Calculated properties

compound	symmetry	case	method	result	observed
orthorhombic germanium monoselenide	-	-1% uniaxial strain along [010]	TASK	theoretical minimum direct band gap 1.374 eV	unstrained GeSe (orthorhombic layered, Pnma): smallest direct gap = 1.21 eV (300 K, photoreflectance)
CuGaCl4	I-4	-2% biaxial strain in the (001) plane	hybrid DFT (HSE06)	theoretical minimum direct band gap 3.876 eV	-
ZnHg4Se5	I-4m2, No. 119	-	hybrid DFT (HSE06)	theoretical minimum direct band gap 0.225 eV	-
CaZrSe2	P63/mmc, No. 194	-	evGW0@r²SCAN	theoretical minimum direct band gap 1.074 eV	-
B2NP	I-42d, No. 122	-2.4% biaxial strain in the (001) plane	hybrid DFT (HSE06)	theoretical minimum direct band gap 3.721 eV	-
RbLiZrF6	P312, No. 149	on the lattice of CsLiZrF6	hybrid DFT (HSE06)	theoretical minimum direct band gap 9.170 eV	-
AgCu2PS4	Pmn21, No. 31	+0.8% uniaxial strain along [010]	hybrid DFT (HSE06)	theoretical minimum direct band gap 2.585 eV	-
RbAsCl3F	P1, No. 1	-1.5% biaxial strain in the (001) plane	hybrid DFT (HSE06)	theoretical minimum direct band gap 4.870 eV	-
2H-SiC	P63mc	+1% uniaxial strain along [11-20], other dimensions held	hybrid DFT (HSE06)	theoretical minimum direct band gap 4.999 eV	unstrained SiC (3C, F-43m): smallest direct gap = 5.8 eV (X5v-X1c critical point transition, assigned with band calculation, reflectivity)
carbon dioxide	P42/mnm, No. 136	at 6 GPa	TPSSh	theoretical minimum direct band gap 8.640 eV	-
Ba2MgS3	P-3m1, No. 164	-	DFT (r2SCAN)	theoretical minimum direct band gap 2.840 eV	-
Sr3Lu2O5Te	P4/mmm	on the lattice of Sr3Sc2O5Te	DFT (r2SCAN)	theoretical minimum direct band gap 2.814 eV	-
LiAuAs2	C2/m, No. 12	-	r²SCANh	theoretical minimum direct band gap 1.679 eV	-
Ag3NbSe3Te	R3m	-	HISS	theoretical minimum direct band gap 2.700 eV	-
Cd4Hg2S3TeSe2	Cm, No. 8	-2.4% biaxial strain in the (001) plane	evGW0@r²SCAN	theoretical minimum direct band gap 0.677 eV	-
Mg3HgS2Se2	R3m, No. 160	-	MN15-L	theoretical minimum direct band gap 1.790 eV	-
CuAlSnS4	I-4, No. 82	on the lattice of CuAlSnSe4	DD-RSH-CAM	theoretical minimum direct band gap 3.039 eV	-
InAlTe2	Pnma, No. 62	-	hybrid DFT (HSE06)	theoretical minimum direct band gap 0.354 eV	-
Sb2Se2Te	R-3m, No. 166	-3% uniaxial strain along [11-20]	HSE12s+SOC	theoretical minimum direct band gap 0.407 eV	-
thallium(I) iodide	Fm-3m, No. 225	on the lattice of TlAt	PBEsol+SOC	theoretical minimum direct band gap 1.601 eV	unstrained TlI (Cmcm): band gap = 2.8 eV
AlSiSe	R-3m, No. 166	-	OFR2	theoretical minimum direct band gap 1.723 eV	-
Y2CN2O2	P-3m1, No. 164	-	r²SCAN0	theoretical minimum direct band gap 6.114 eV	-
Ge3N2O3	Cmcm, No. 63	-	hybrid DFT (HSE06)	theoretical minimum direct band gap 3.412 eV; polycrystalline shear modulus in the Voigt-Reuss-Hill approximation 81.38 GPa; VRH Young's modulus 212.1 GPa; Poisson's ratio (Voigt–Reuss–Hill average) 0.303; vL (polycrystal) 7.075 km s⁻¹; polycrystalline shear wave velocity 3.760 km s⁻¹	-
SrZrN2	P4/nmm, No. 129	on the lattice of SrTiN2	hybrid DFT (HSE06)	theoretical minimum direct band gap 2.079 eV	-
As4Te4SeS	P2/m, No. 10	-	HSE06+D3(BJ)	theoretical minimum direct band gap 0.738 eV; hole eff. mass (directional harmonic avg.) 0.172 m0	-
B3 beryllium sulphide	-	-2% biaxial strain in the (110) plane	QSGW	theoretical minimum direct band gap 7.665 eV	-
Cd3Se2Te	P3m1, No. 156	+1.5% biaxial strain in the (0001) plane	DFT (r2SCAN)	theoretical minimum direct band gap 0.631 eV	-
Mg2CuAlSe4	I-42m, No. 121	-	r²SCAN+D4+SOC	theoretical minimum direct band gap 1.974 eV	-
SrB2Te4	Cccm, No. 66	-	hybrid DFT (HSE06)	theoretical minimum direct band gap 1.053 eV	-
KCuCl2	R-3m, No. 166	-	hybrid DFT (HSE06)	theoretical minimum direct band gap 5.071 eV	-
double perovskite Ba2ScSbO6	-	+2.25% biaxial strain in the (001) plane, other dimensions held	DFT (r2SCAN)	theoretical minimum direct band gap 3.849 eV	unstrained Ba2ScSbO6 (Fm-3m): band gap = 4.2 eV (powder, diffuse reflectance)
CuCd2GaSe4	I-4, No. 82	on the lattice of CuCd2GaS4	HSE12s	theoretical minimum direct band gap 1.905 eV	-